Simulation summary

Calculations on the (11-20) facet of VN (P6_3mc) (7.4 Å film) with PBEsol yield a work function φ of 4.05 eV. In experiments on VN (Fm-3m), the work function is 3.56 eV. Calculations on the (100) facet of CuLaSbO (P4/nmm) (8.2 Å film) with r2SCAN yield a work function φ of 2.90 eV. With PBE, we obtain for the (101) facet of V4ScN5 (P4/mmm) (5.6 Å film) (remark: doubtful: the cells may differ in a second way, such as a distortion that only some of them made, so their differences needn't come from the stated change) a work function φ of 3.48 eV. With PBE, we obtain for the (10-10) facet of δ′-NbN (P6_3/mmc) (10.2 Å film) a work function φ of 3.68 eV. In the lab, NbN (phase not stated) shows a work function of 3.92 eV. With PBEsol, we obtain for the (110) facet of β-Sn (8.2 Å film) a work function φ of 4.42 eV. When Sn (I41/amd) is measured, the work function is 4.42 eV. With LDA, we obtain for the (11-20) facet of β-WSi2 (7.6 Å film) a work function φ of 4.84 eV. When WSi2 (I4/mmm) is measured, the work function is 4.7 eV (approximate mid-value of reported values). Calculations on the (100) facet of ScLaTe (P4/nmm) (11.1 Å film) with PBE yield a work function φ of 3.04 eV. Calculations on the (0001) facet of GaCu3 (P6_3/mmc) (8.5 Å film) with PW91 yield a work function φ of 4.64 eV. Calculations on the (100) facet of NbO2 (C2/m) (18.4 Å film) with r2SCAN yield a work function φ of 2.74 eV. Calculations on a neutral In-on-Te antisite (next to 2 Bi, 2 In and 2 Sb) in a sheet of InBi2SbTe3Se3 (20-atom cell) with PBE+D3 (remark: doubtful) yield a work function φ of 4.78 eV. With PW91, we obtain for the (010) facet of ZrHfSi2 (Pmc2_1) (10.6 Å film) a work function φ of 3.90 eV. Calculations on the (100) facet of Ru2CeSi2 (I4/mmm) (6.2 Å film) with PBEsol yield a work function φ of 4.19 eV.